Computed values

Zn3MgSSe3 (space group Pmm2) was studied in r²SCAN, where its calculated minimum direct band gap equals 2.262 eV.

Within HSE, Au2AgTeSe3I (space group Cm) (uniaxial [001] strain of +3%, laterally clamped) is found to have a calculated minimum direct band gap of 1.402 eV.

Cu2LiCsBr4 (space group I222) ([100] axis strained uniaxially by -0.5%) was studied in DD-RSH-CAM (remark: doubtful: the differences between the cells may be largely numerical noise or rounding), where its calculated minimum direct band gap equals 6.506 eV.

Li2TeS3 (space group Cc) was studied in HSE, where its calculated minimum direct band gap equals 2.164 eV. Experimentally, Li2TeS3 (P21/c) has a band gap of 1.95 eV (powder, diffuse reflectance).

Within HSE, HgPdS2 (space group P3m1) (keeping the PtHgS2 lattice) (remark: doubtful: it relaxed to a cell whose proportions differ from the given one's by over 8%) is found to have a calculated minimum direct band gap of 0.950 eV.

Within r²SCAN, ZnN6 (space group C2) is found to have a calculated minimum direct band gap of 4.000 eV.

Within HSE, SnBaS3 (space group C2/m) is found to have a calculated minimum direct band gap of 1.672 eV.

Zn3CdSe4 (space group R3m) (pressurized to 3 GPa) was studied in DD-r2SCANH, where its calculated minimum direct band gap equals 2.427 eV. Experimentally, Zn3CdSe4 (alloy, F-43m) has a band gap of 2.46 eV (film, 15 K, photoluminescence).

Within HSE, HZO (space group P-4m2) is found to have a calculated minimum direct band gap of 5.816 eV.

CaO3 (space group Aea2) was studied in r2SCAN+D3(BJ), where its calculated minimum direct band gap equals 3.038 eV.

Li3BrICl (space group Cc) ((100)-plane biaxial strain: +0.75%) was studied in GW (G₀W₀@r2SCAN), where its calculated minimum direct band gap equals 7.019 eV.

V2HfSrO8 (space group P-3m1) was studied in AM05+U, where its calculated minimum direct band gap equals 3.383 eV.

SnPb3Se4 (space group R-3m) was studied in TPSSh, where its calculated minimum direct band gap equals 0.482 eV.

Al2GaPAs2 (space group I-4m2) ([001] axis strained uniaxially by -1%) was studied in DD-r2SCANH, where its calculated minimum direct band gap equals 2.259 eV.

Within DSH+SOC, Li2HgSiSe2Te2 (space group Fmm2) (+2.4% shear strain between [010] and [100]) is found to have a calculated minimum direct band gap of 1.617 eV.

Within DFT-LDA, lithium cyanide (space group Pmmn) is found to have a calculated minimum direct band gap of 4.662 eV.

3R-CuLaO2 (+2.4% biaxial strain in (0001), no Poisson relaxation) was studied in r2SCAN+D3(BJ)-ATM+SOC, where its calculated minimum direct band gap equals 2.646 eV.

Within r2SCANh, TiHfWO6 (space group P1) (remark: doubtful) is found to have a calculated minimum direct band gap of 1.746 eV.

Within vdW-DF2, Al2Mg2Te4Se (space group P-3m1) ([1-100] axis strained uniaxially by -0.5%) is found to have a calculated minimum direct band gap of 0.547 eV.

Within HISS+SOC, SrCs2F4 (space group I4/mmm) ((001)-plane biaxial strain: +0.5%) is found to have a calculated minimum direct band gap of 8.636 eV, an elastic strain energy of 0.256 meV atom⁻¹ and an average in-plane stress (tensile positive) of 0.337 GPa.

Within B3PW91, Ga2Se2Te (space group I41md) (uniaxial [001] strain of +1%, laterally clamped) is found to have a calculated minimum direct band gap of 2.907 eV.

CdAg2SiSSe3 (space group Cm) ((001)-plane biaxial strain: -1%) was studied in HSE, where its calculated minimum direct band gap equals 1.644 eV, its elastic strain energy equals 0.908 meV atom⁻¹ and its average in-plane stress (tensile positive) equals -0.598 GPa.

Within HSE, barium aluminate (space group C2) (uniaxial [001] strain of -3.6%, laterally clamped) is found to have a calculated minimum direct band gap of 6.245 eV. In experiments on unstrained BaAl2O4 (P63), the band gap is 5.8 eV (approximate).

Within GW (G₀W₀@r2SCAN), Ga5As2Sb3 (space group Imm2) (keeping the Al5As2Sb3 lattice) is found to have a calculated minimum direct band gap of 0.732 eV.

Within MVS, YSH (space group P63/mmc) (keeping the CeSH lattice) is found to have a calculated minimum direct band gap of 2.374 eV.

Within DFT-LDA, alpha-PbO2-type GeO2 (space group Pbcn) (+1.5% shear strain between [010] and [100]) is found to have a calculated minimum direct band gap of 1.825 eV. In the lab, unstrained GeO2 (rutile, P42/mnm) shows a band gap of 4.68 eV (10 K, optical absorption).

Within N12-SX, scheelite-type lutetium orthovanadate is found to have a calculated minimum direct band gap of 4.041 eV. Measurements on LuVO4 (I41/amd) find a band gap of 3.8 eV (single crystal).

La2SrSnO6 (space group R-3) was studied in mTASK, where its calculated minimum direct band gap equals 6.200 eV.

Within HSE, YRb3Cl6 (space group R-3) is found to have a calculated minimum direct band gap of 6.565 eV.

InSc2YN4 (space group I4/mmm) (uniaxial [110] strain of +2%, laterally clamped) was studied in GW (G₀W₀@PBEsol), where its calculated minimum direct band gap equals 1.636 eV.

SrNa2GeI6 (space group R3) was studied in DFT-LDA, where its calculated minimum direct band gap equals 2.983 eV.

Be4Se3O (space group P-43m) (on the lattice of Be4S3O) was studied in HSE, where its calculated minimum direct band gap equals 2.430 eV.